Calculated properties

We ran r²SCAN on O substituting for N (site 7 of 8) in InGaAl2N4 (P3m1) (1 in 24) and found that its computed widest DOS gap near the Fermi level EF is 1.038 eV and its computed energy gap between occupied and unoccupied states is 0.000 eV.
When the (10-10) surface of La3Pt2NiSn3 (P-62m) (19.7 Å film) is calculated with HSEsol, the vacuum work function is 2.87 eV.
We ran LDA on a Mo_Ti center in monoclinic ZrTi2V3C6 (zirconium titanium vanadium carbide) (C2/m, #12) (substituted fraction x = 1/4) and found that its density of states N(E) averaged over approximately EF ± 0.4 eV is 0.432 states/eV per atom.
When B11 AuTi (P4/nmm, #129) is calculated with GGA-PBEsol, the V/N is 16.4 Å³/atom. In the lab, AuTi (Pm-3m) shows a volume of 17.23 Å³/atom (diffraction).
When an Al_Mo^{0} center in orthorhombic MoCuAl2 intermetallic (Cmmm, #65) (32-atom supercell, referenced to the pure elements) is calculated with r2SCAN+rVV10, the defect formation enthalpy ΔHf is 0.17 eV.
We ran GGA-PBEsol on the (1 1 0) face of tetragonal TiNi2Ga intermetallic (P4/mmm, #123) (6.4 Å thick film) and found that its surface formation energy is 1.50 J/m^2.
We ran r²SCAN on the (1 0 0) face of tetragonal Ag2Sn intermetallic (I4/mmm, #139) (9.1 Å thick film) and found that its surface formation energy is 0.66 J/m^2.
When a V_P^{0} center (site 6 of 6) in monoclinic In3GaAl2P6 (indium gallium aluminum phosphide) (Cm, #8) (36 atoms per supercell) is calculated with GGA-PBEsol, the computed widest DOS gap near the Fermi level EF is 0.571 eV and the computed energy gap between occupied and unoccupied states is 0.000 eV.
We ran r²SCAN on a Sr_Y center (site 1 of 2) in rhombohedral Y3Sc4N7 (yttrium scandium nitride) (R-3m, #166) (substituted fraction x = 1/9) and found that its substitutional energy is 3.97 eV.
When a V_Br^{0} center in monoclinic HgC4N2H4Br2 (C2/m, #12) (26-atom supercell, referenced to the pure elements) is calculated with r2SCAN+D3(BJ), the defect formation enthalpy ΔHf is 2.55 eV.
When a Bi_Mo center (site 2 of 2) in trigonal WMo2VSe8 (tungsten molybdenum vanadium selenide) (P3m1, #156) (substituted fraction x = 1/6) is calculated with r2SCAN+rVV10, the unit-cell parameter a is 3.377 Å, the c is 25.93 Å, the ⟨dNN⟩ (dopant site, 6-fold coordination) is 2.814 Å and the relative change in volume per atom is 3.486 %.
When a film, in (100) orientation, of Rb2AuCuTe2 (rubidium gold copper telluride) (slab thickness of about 8 Å, surface indexed in the ordered cell) is calculated with HSE, the ionization potential is 4.12 eV.